PBEsol run on hexagonal close-packed Lu(0001) slab, film thickness 16.1 Å finished: work function φ = 3.44 eV [lab value: Lu (P63/mmc): work function 3.3 eV (experimental value quoted from Michaelson's 1977 compilation)]
PBEsol run on Pd2GeSi(100) slab (Pmn2_1), film thickness 5.1 Å finished: work function φ = 4.61 eV
PBE run on In3Ni2(0001) slab (P-3m1), film thickness 10.6 Å finished: work function φ = 3.91 eV
PBE run on AuPd(110) slab (Pm-3m), film thickness 6.8 Å finished: work function φ = 5.31 eV
PBEsol run on PdPtSi2(100) slab (Pmn2_1), film thickness 7.1 Å finished: work function φ = 4.88 eV
PBE run on NiPdGeSi(100) slab (Pmn2_1), film thickness 7.0 Å finished: work function φ = 4.53 eV
LDA run on V2Cl3Br3, isolated sheet (remark: doubtful) finished: work function φ = 5.98 eV
PBE+D3(BJ) run on SnHfS2Se2 (C2/m), isolated sheet, 2L finished: work function φ = 5.89 eV
TPSS run on CuBiSeO(100) slab (P4/nmm), film thickness 9.7 Å (remark: doubtful) finished: work function φ = 4.11 eV
PBEsol run on Ti3CN2(001) slab (Immm), film thickness 18.0 Å finished: work function φ = 3.01 eV
PBE run on NiFeB2(010) slab (Pmc2_1), film thickness 3.9 Å (remark: doubtful) finished: work function φ = 5.25 eV
LDA run on C (R-3m), sheet, 1 layer (remark: doubtful) finished: work function φ = 4.49 eV [lab value: C (graphene monolayer, P63/mmc): work function 4.4 eV (monolayer, UPS)]
PBE run on CoIr(10-10) slab (P6_3/mmc), film thickness 4.6 Å (remark: not the ground state) finished: work function φ = 5.19 eV
PBE run on Si2CGe(11-20) slab (R3m), film thickness 5.2 Å finished: work function φ = 4.80 eV
r2SCAN run on NiPtSi2(010) slab (Pmc2_1), film thickness 5.9 Å finished: work function φ = 4.76 eV
PBE run on SiO2, slab cut parallel to the (110) plane, ~12 Å thick, outermost O replaced by S finished: work function φ = 3.95 eV